Simulation summary

Compound, Symmetry, System, observed, Functional, Atomic volume [Å³ per atom]
KBa4Sb3O, "I4/mcm, #140", -, -, GGA-PBE, 37.1
Ta2O5, "Pmm2, #25", -2.4% uniaxial strain along [010], unstrained Ta2O5 (Pmmm): volume 12.73 Å³/atom (diffraction), PET-OMat-S (machine-learned potential), 12.6
Sn, "R-3m, #166", -, Sn (I41/amd): volume 27.05 Å³/atom (diffraction), PBE+D3, 29.5
LuZn3PAs2, P-6m2, -, -, LDA, 23.6
Sr2BiTaO6, "P4/mmm, #123", -, -, SevenNet-l3i5 (machine-learned potential), 15.6
CuPt-ordered GaP0.5As0.5, "R3m, #160", -, -, GFN1-xTB (tight binding), 23.1
BiSbTe3, "R3m, #160", +0.75% uniaxial strain along [1-100], -, PBE+D4, 33.0
Ru5Si3, "Pbam, #55", -1.2% uniaxial strain along [001], -, LDA, 12.6
Ta2NbC3, "P-6m2, #187", -1% uniaxial strain along [0001], -, GGA-PBEsol, 12.8
GeBi4Te7, "P-3m1, #164", +3.6% uniaxial strain along [11-20], -, GFN1-xTB (tight binding), 29.1
cubic perovskite KCdF3, -, -, KCdF3 (Pnma): volume 16.13 Å³/atom (diffraction), r²SCAN, 16.8
AlSb, "Pa-3, #205", -, AlSb (F-43m): volume 28.86 Å³/atom (diffraction), GGA-PBE, 27.4
MoCu, "R-3m, #166", -, -, GGA-PBE, 14.3
Mo3IrCuAl3, "P3m1, #156", -, -, GGA-PBE, 15.9
ordered Zr0.75Ti0.25N, "P4/mmm, #123", -, -, GGA-PBEsol, 11.3
SnPbO3, "Amm2, #38", -3.6% biaxial strain in the (001) plane, unstrained SnPbO3 (Fd-3m): volume 15.39 Å³/atom (diffraction), AM05, 13.6